Formula	Symmetry	Theory	Volume [Å³/atom]	experiment
SnICl	No. 62	rev-vdW-DF2	33.3	-
Na4Ag2PbBr4Cl4	I4/mmm	r²SCAN+rVV10	25.2	-
CdZnSbAs	No. 19	r²SCAN	24.2	-
(As2)(S6)2(As4O6)2	No. 166	HSE06+D3	25.1	-
tau-boride Ti3Ni20B6	-	r²SCAN	9.8	-
zirconium ruthenium antimonide Zr5RuSb3	No. 193	r²SCAN	21.3	-
intermetallic LiAl4	No. 65	r²SCAN	16.0	-
Li13Ni6Ge5O21F3	No. 8	r²SCAN	8.6	-
AgInSeS	No. 24	HSE	26.4	-
cadmium manganese oxide Cd3MnO4	No. 221	r²SCAN+U	12.6	-
iron molybdenum oxide Fe2MoO6	No. 60	r²SCAN+U	10.5	-
MgSnVO3F3	No. 4	r²SCAN	11.4	-
PdIn	P213	r²SCAN+rVV10	17.6	-
Ta2AsTe	No. 187	r²SCAN	19.3	-
intermetallic MgPb2	No. 164	r²SCAN	28.2	-
cubic zirconium(III) nitride	-	GGA-PBEsol	11.8	volume 11.99 Å³/atom (diffraction)